DFT results

| Crystal | Symmetry | Case | Method | Average volume per atom [Å³ per atom] | experiment |
|---|---|---|---|---|---|
| CaAg2 | C2/m | - | r2SCAN | 23.0 | CaAg2 (Imma): volume = 23.05 Å³/atom (diffraction) |
| AgMn2InTe4 | I-42m | +0.75% biaxial strain in the (001) plane | MS0 | 32.3 | - |
| ordered Ge<sub>0.5</sub>Si<sub>5.5</sub>C | No. 160 | -2.4% uniaxial deformation along [0001] | SevenNet-0 (machine-learned potential) | 17.1 | - |
| calcium iridium boride Ca<sub>2</sub>IrB | No. 160 | - | r2SCAN | 22.6 | - |
| calcium tin fluoride Ca<sub>2</sub>SnF<sub>8</sub> | No. 12 | - | HSE06 | 14.1 | - |
| magnesium zinc oxide Mg<sub>5</sub>ZnO<sub>6</sub> | No. 115 | pressurized to 6 GPa | PBEsol+D3(BJ) | 13.8 | - |
| Be<sub>3</sub>ZnSe<sub>3</sub>Te | No. 6 | - | HSE06 | 19.8 | - |
| intermetallic IrNiCuAl<sub>3</sub> | No. 99 | - | HSEsol | 12.5 | - |
| molybdenum zirconium titanium nitride MoZr<sub>2</sub>TiN<sub>4</sub> | No. 25 | - | PBEsol | 10.7 | - |
| ordered Al<sub>0.5</sub>In<sub>0.5</sub>Te | No. 123 | - | r2SCAN | 27.7 | - |
| magnesium cadmium mercury sulfide Mg<sub>3</sub>Cd<sub>2</sub>HgS<sub>6</sub> | No. 156 | - | r2SCAN+rVV10 | 23.9 | - |
| C<sub>6</sub>N<sub>6</sub>O<sub>3</sub> | No. 176 | pressurized to 4 GPa | r2SCAN+D3(BJ) | 10.9 | - |
| BaAs2O4 | R-3m | - | r2SCAN+D3(BJ) | 16.9 | - |
| CdAl<sub>2</sub>Se<sub>3</sub>Te | No. 1 | - | r2SCAN | 27.8 | - |
| AgBiO3 | C2/m | - | r2SCAN | 15.3 | AgBiO3 (R-3): volume = 14.81 Å³/atom (diffraction) |
| intermetallic Ti<sub>2</sub>WIn | No. 123 | +3% uniaxial deformation along [110] | TM | 17.4 | - |